We ran HSE on IrNi [R-3m] and found that its density of states within about 0.2 eV of the Fermi level is 0.803 states/eV per atom and its mean Fermi velocity is 6.113 10⁵ m/s.

We ran PET-MAD-S 1.6 (machine-learned potential) on ZnCu2SiS2Te2 [#5] (biaxial ε_∥ = -0.75%, (001) plane) and found that its energy relative to the unstrained cell is 0.793 meV/atom and its mean in-plane stress, positive in tension is -0.784 GPa.

When VTi3C3N [#38] is calculated with SevenNet-l3i5 (machine-learned potential), the volume is 9.8 Å³ per atom.

When CuPtCo [#44] is calculated with EAM (force field), the volume is 12.1 Å³ per atom.

When CuPN2 [I-42d] (+0.75% uniaxial strain along [110]) is calculated with GGA-PBEsol, the volume is 9.5 Å³ per atom.

When SrMg2H6 [P-31m] (-0.75% biaxial strain in the (11-20) plane) is calculated with r²SCAN, the volume is 12.9 Å³ per atom.

When Ca2ZnCdSi2 [C2/m] is calculated with r²SCAN, the volume is 22.3 Å³ per atom.

When AgAcOSe [#129] (biaxial ε_∥ = +1%, (110) plane) is calculated with DFT-LDA, the volume is 20.1 Å³ per atom.

We ran GGA-PBEsol on InAl2BSb4 [R3m] and found that its volume is 27.6 Å³ per atom.

We ran r²SCAN on CuBa2O2F [#166] (biaxial ε_∥ = -1%, (0001) plane) and found that its theoretical band gap is 2.60 eV.

When YCsSeTe [#160] is calculated with GGA-PBEsol, the elastic Debye temperature is 200.3 K.

When SnAgRbCl6 [#149] (keeping the CsAgSnCl6 lattice) is calculated with GGA-PBEsol (remark: without LO-TO splitting), the highest zone-center phonon is 284 cm⁻¹.

When HfTiN2O [I4mm] is calculated with SevenNet-0 (machine-learned potential), the volume is 15.9 Å³ per atom.

When Mo4RuNb [#35] is calculated with r²SCAN+D3(BJ)-ATM+SOC, the volume is 15.6 Å³ per atom.

We ran HSE on IrPd5Mo2 [#38] and found that its theoretical band gap is 0.00 eV.

When B19 VPt [Pmma] (-1.6% uniaxial strain along [010]) is calculated with DFT-LDA, the theoretical band gap is 0.00 eV.

We ran r²SCAN on alpha′-FeCo (biaxial ε_∥ = -3%, (111) plane) and found that its lowest optical phonon at the zone centre (negative if imaginary) is 274.9 cm⁻¹.

We ran r²SCAN+D3(BJ) on TiWS2Se2 [#187] (keeping the WNbS2Se2 lattice) and found that its lowest optical phonon at the zone centre (negative if imaginary) is 22.49 cm⁻¹.

We ran r²SCAN on SnZnAl2N4 [#6] (keeping the Sc2ZnSnN4 lattice) and found that its theoretical smallest direct gap is 0.888 eV.

We ran GGA-PBEsol on IrCoF6 [#148] (at a pressure of 3 GPa) and found that its magnetic moment is 0.50 μB per atom.

We ran HSE on Al5Nb [#38] and found that its lowest optical phonon at the zone centre (negative if imaginary) is 103.7 cm⁻¹.

We ran GGA-PBEsol on Mn2SrAs2 [#164] (remark: not the ground state) and found that its density of states within about 0.2 eV of the Fermi level is 0.741 states/eV per atom, its spin polarisation near the Fermi level is -0.10 % and its largest spin moment on one atom is 2.324 μB. As measured, Mn2SrAs2 (trigonal CaAl2Si2-type, P-3m1) has an ordered moment of 3.6 μB (for Mn, neutron diffraction).

We ran GFN1-xTB (tight binding) on PbGe5Si2 [#25] and found that its density of states within about 0.2 eV of the Fermi level is 0.105 states/eV per atom, its shear modulus (Hill average) is 25.62 GPa, its Young's modulus (Hill average) is 67.82 GPa, its Poisson's ratio (Hill average) is 0.324, its longitudinal speed of sound in a polycrystal is 4.400 km/s and its transverse speed of sound in a polycrystal is 2.246 km/s.

When Al2C [#194] is calculated with TM, the density of states within about 0.2 eV of the Fermi level is 0.058 states/eV per atom.

When Zn3CdMgO5 [#44] is calculated with rSCAN, the theoretical smallest direct gap is 1.072 eV.

We ran EAM (force field) on Al3Mo [#194] (remark: doubtful: the cell is unstable against strain in DFT) and found that its shear modulus (Hill average) is 23.03 GPa, its Young's modulus (Hill average) is 62.00 GPa, its elastic constant C11 is 111.8 GPa, its elastic constant C12 is 55.16 GPa, its elastic constant C13 is 36.38 GPa and its elastic constant C33 is 124.3 GPa.

When MgCd2Zn2O5 [R3m] (+1% biaxial strain in the (10-10) plane) is calculated with HSE, the volume is 13.7 Å³ per atom.

When palladium (biaxial ε_∥ = -0.75%, (111) plane) is calculated with GGA-PBEsol, the phonon-limited resistivity at 300 K is 7.7 μΩ cm. Measurements on unstrained Pd (Fm-3m) find a resistivity of 10.8 μΩ cm (293 K).

We ran vdW-DF-cx on CaN2Cl2 [#12] and found that its bulk modulus is 10 GPa.

When InScCs2Te4 [#5] is calculated with r²SCAN+D3(BJ)-ATM (remark: without LO-TO splitting), the highest zone-center phonon is 267 cm⁻¹.

When Al6MoWCo4 [I4/mmm] (on the lattice of Ti6MoWCo4) is calculated with DFT-LDA, the magnetic moment is 0.15 μB per atom.

When Tl3La3Se2STe3 [#8] is calculated with r²SCAN, the volume is 34.8 Å³ per atom.